{"formula": "α-manganese sulphate", "xc": "LDA", "cell parameter a [Å]": 5.236, "lattice constant b [Å]": 7.952, "unit-cell parameter c [Å]": 6.551, "expt.": "a = 5.267, b = 8.046, c = 6.848 Å (diffraction, on the paper's own axes)"}
{"formula": "YBCO (Ba2YCu3O7)", "xc": "r2SCAN+rVV10", "remark": "the same as without the splitting, since it is a metal in r²SCAN+rVV10", "highest phonon frequency as q → 0 including the nonanalytic term [cm-1]": 587}
{"formula": "chalcopyrite zinc tin arsenide", "xc": "r2SCAN", "incompressibility [GPa]": 62}
{"formula": "V5Ge3", "sg": "No. 140", "xc": "BLYP", "spin magnetic moment of V [μB]": 0.00}
{"formula": "AuCu3-type LuPt3", "xc": "OFR2", "ΔE_f [eV atom⁻¹]": -1.07}
{"formula": "marcasite-type ruthenium diantimonide", "xc": "optB86b-vdW", "cell parameter a [Å]": 5.989, "lattice constant b [Å]": 6.718, "unit-cell parameter c [Å]": 3.207, "expt.": "a = 5.951, b = 6.674, c = 3.179 Å (diffraction, on the paper's own axes)"}
{"formula": "CsCl-type thallous chloride", "case": "on the r2SCAN+rVV10 structure", "xc": "HISS", "calculated electronic band gap [eV]": 3.00, "expt.": "band gap 3.22 eV (indirect)"}
{"formula": "dimolybdenum trisulfide", "sg": "No. 11", "xc": "r2SCAN+D3", "net magnetic moment μ [μB per atom]": 0.03}
{"formula": "lithium gallium oxide", "sg": "No. 33", "xc": "r2SCANh", "calculated electronic band gap [eV]": 4.90, "expt.": "band gap 5.6 eV (powder, optical band gap)"}
{"formula": "EuAuSb", "sg": "No. 194", "xc": "r2SCAN0", "spin magnetic moment of Eu [μB]": 6.98}
{"formula": "europium difluoride", "sg": "No. 225", "xc": "r2SCANh", "net magnetic moment μ [μB per atom]": 2.33}
{"formula": "bismuth selenoiodide", "sg": "No. 62", "xc": "BEEF-vdW", "cell parameter a [Å]": 9.168, "lattice constant b [Å]": 4.318, "unit-cell parameter c [Å]": 11.504, "expt.": "a = 8.707, b = 4.22, c = 10.584 Å (on the paper's own axes)"}
{"formula": "Tl2TeI6", "sg": "No. 14", "xc": "r2SCAN+D3", "volume [A^3/atom]": 40.7, "expt.": "volume 40.12 Å³/atom (diffraction)"}
{"formula": "CrB-type niobium monoboride", "xc": "rVV10", "longitudinal elastic wave velocity [km/s]": 8.41, "transverse speed of sound [km/s]": 5.18, "θ_D [K]": 749, "expt.": "Debye temperature 566 K (calorimetric, traces of Nb3B2, low-temperature specific heat)"}
{"formula": "rock-salt magnesia", "xc": "r2SCAN0", "incompressibility [GPa]": 178, "expt.": "bulk modulus 160 GPa (NaCl-type cubic, powder, 300 K, synchrotron XRD in diamond-anvil cell)"}
{"formula": "InTe", "sg": "Fm-3m", "xc": "vdW-DF2", "remark": "the same as without the splitting, since it is a metal in vdW-DF2", "highest phonon frequency as q → 0 including the nonanalytic term [cm-1]": 53.0}
{"formula": "Co4Nb2O9", "sg": "No. 165", "xc": "r2SCAN", "ΔE_f [eV atom⁻¹]": -1.95}
{"formula": "CuSCN", "sg": "Pbca", "xc": "PBE0", "cell parameter a [Å]": 6.744, "lattice constant b [Å]": 11.006, "unit-cell parameter c [Å]": 7.317, "expt.": "a = 6.662, b = 10.994, c = 7.224 Å (diffraction, on the paper's own axes)"}
{"formula": "Cs4Ge(P2Se6)2", "sg": "No. 29", "xc": "BEEF-vdW", "ΔE_f [eV atom⁻¹]": -0.60}
{"formula": "EuOs4Sb12", "sg": "Im-3", "xc": "revPBE", "longitudinal elastic wave velocity [km/s]": 4.07, "transverse speed of sound [km/s]": 2.22, "θ_D [K]": 250, "expt.": "Debye temperature 304 K (filled skutterudite, single crystal, calorimetric, fitted together with an Einstein mode)"}
{"formula": "γ-germanium(IV) nitride", "case": "on the r2SCAN structure", "xc": "an optimally tuned hybrid with spin-orbit coupling", "calculated minimum direct band gap [eV]": 3.57}
{"formula": "Nb3Au", "sg": "No. 223", "xc": "PBE", "ΔE_f [eV atom⁻¹]": -0.11}
{"formula": "C15 ZrCo2", "sg": "No. 227", "xc": "vdW-DF2", "spin magnetic moment of Zr [μB]": 0.07, "spin magnetic moment of Co [μB]": 0.30}
{"formula": "lanthanum copper oxytelluride", "sg": "No. 129", "xc": "AM05", "volume [A^3/atom]": 19.7}
{"formula": "B2 TiCo", "sg": "Pm-3m", "xc": "vdW-DF2", "volume [A^3/atom]": 14.0}
{"formula": "yttrium platinum antimonide", "sg": "No. 216", "xc": "PBEsol", "calculated electronic band gap [eV]": 0.35, "expt.": "band gap 0.16 eV (high-temperature resistivity)"}
{"formula": "aluminate sodalite Ca4Al6WO16", "sg": "No. 217", "xc": "LDA", "incompressibility [GPa]": 92, "expt.": "Ca4Al6WO16 (sodalite type): bulk modulus 59 GPa"}
{"formula": "YAuGe", "sg": "P63mc", "xc": "r2SCAN+rVV10", "cell parameter a [Å]": 4.412, "unit-cell parameter c [Å]": 7.349, "expt.": "a = 4.41, c = 7.309 Å (diffraction)"}
{"formula": "rhombohedral antimony", "xc": "AM05", "volume [A^3/atom]": 30.1, "expt.": "volume 29.99 Å³/atom (78 K, diffraction)"}
{"formula": "rock-salt lanthanum monosulfide", "xc": "rVV10", "Γ-point TO mode frequency [cm-1]": 251}
{"formula": "RhSn2", "sg": "No. 140", "xc": "optB88-vdW", "ΔE_f [eV atom⁻¹]": -0.35}
{"formula": "RbInS2", "sg": "No. 15", "xc": "r2SCANh", "ΔE_f [eV atom⁻¹]": -1.20}